Calculated properties

trigonal Hg1 Mg2 S2 Se1 (P3m1) by vdW-DF → volume 26.7 Å³ per atom
orthorhombic ordered GaAs0.5Sb0.5 (Pmm2), same cell size and shape as Al2AsSb by WC → density of states within about 0.2 eV of the Fermi level 0.375 states/eV per atom
monoclinic Al1 Ga1 In2 P4 (Cm) by GGA-PBEsol (remark: doubtful) → mean electronic relative permittivity 10.29, long-wavelength refractive index (mean over directions) 3.207
α-gallium oxide (R-3c), (0001)-plane biaxial strain: -2.4% by PET-OMat-S (machine-learned potential) → energy relative to the unstrained cell 15.62 meV/atom, mean in-plane stress, positive in tension -10.29 GPa
BN (Fmm2), +1.2% uniaxial strain along [100] by r2SCAN+rVV10 → volume 8.9 Å³ per atom [experiment: unstrained BN (F-43m): volume 5.91 Å³/atom (diffraction)]
monoclinic Hg2 Te3 Zn1 (C2), uniaxial [100] strain of +1%, laterally clamped by GGA-PBE → lowest optical phonon at the zone centre (negative if imaginary) 22.27 cm⁻¹
tetragonal Al1 Ga1 In2 Sb4 (I-4) by PBE+D3 → hole mass (harmonic mean over directions) 0.059 m_e
scandium aluminate perovskite, uniaxial strain ε = +3% along [001] by GGA-PBEsol → longest distance from Al to its first shell of neighbours 1.917 Å, mean transverse strain -0.752 %
Zn2TiSiO6 (P4/mmm) by GGA-PBE → density 4.973 g/cm³, mean distance to the nearest neighbour 1.955 Å, lattice constant a 5.175 Å, lattice constant c 3.775 Å, mean distance from the Zn site to its 12 nearest neighbours 2.616 Å
B3 silver chloride by GGA-PBE → density 4.295 g/cm³, mean distance to the nearest neighbour 2.621 Å, lattice constant a 6.052 Å, mean distance from the Cl site to its 4 nearest neighbours 2.621 Å [experiment: AgCl (chlorargyrite, Fm-3m): density 5.55 g/cm³]
monoclinic ordered NbAs0.25P0.75 (C2), (001)-plane biaxial strain: +2.4% by BLYP → density of states within about 0.2 eV of the Fermi level 0.237 states/eV per atom, energy relative to the unstrained cell 20.11 meV/atom, mean in-plane stress, positive in tension 7.260 GPa
hexagonal Bi1 Co4 In1 (P-6m2) by MACE-MPA-0 (machine-learned potential) → elastic constant C44 16.83 GPa, Poisson's ratio (Hill average) 0.378, longitudinal speed of sound in a polycrystal 3.894 km/s, transverse speed of sound in a polycrystal 1.726 km/s, elastic Debye temperature 237.5 K
trigonal Al1 Au1 Cu1 (P3m1), at 9 gigapascals by r²SCAN → density of states within about 0.2 eV of the Fermi level 0.273 states/eV per atom, mean Fermi velocity 9.477 10⁵ m/s
tetragonal Ga1 In5 Sb6 (P-4m2) by GGA-PBEsol → formation energy -0.07 eV per atom
orthorhombic Ag1 Cl3 Li2 (Immm), (100)-plane biaxial strain: +2.4% by PW91 → theoretical smallest direct gap 3.463 eV
orthorhombic copper antimony ditelluride (CuSbTe2) (Pnma) by RPBE+D3 (remark: doubtful: the gap is so narrow that the bands may be inverted) → hole mass (harmonic mean over directions) 0.432 m_e
monoclinic As3 Cl3 Cs4 (Cm) by r²SCAN → volume 42.3 Å³ per atom
Ga2HgSn (Cm) by GGA-PBEsol (remark: doubtful) → mean Fermi velocity 11.35 10⁵ m/s
Ga5AlAs6 (Cm), -0.75% biaxial strain in the (001) plane by GGA-PBE → theoretical band gap 0.44 eV
tetragonal ordered AlP0.25As0.75 (I-42m) by WC → theoretical band gap 1.24 eV
alpha-magnesium antimonide, (0001)-plane biaxial strain: -2.25% by MACE-MPA-0+D3(BJ) (machine-learned potential) → energy relative to the unstrained cell 7.368 meV/atom, mean in-plane stress, positive in tension -2.114 GPa
K2FeCoSe4 (C2), +2.4% biaxial strain in the (001) plane, other dimensions held by MACE-MPA-0 (machine-learned potential) → energy relative to the unstrained cell 3.832 meV/atom, mean in-plane stress, positive in tension 0.860 GPa
rhombohedral Be1 F6 Pd1 (R-3), (0001)-plane biaxial strain: -2.4% by GGA-PBE (remark: doubtful) → mean electron effective mass 3.26 electron masses
hexagonal ordered Ta0.2Nb0.8P (P-6m2) by PET-OMat-S (machine-learned potential) → bulk modulus 187 GPa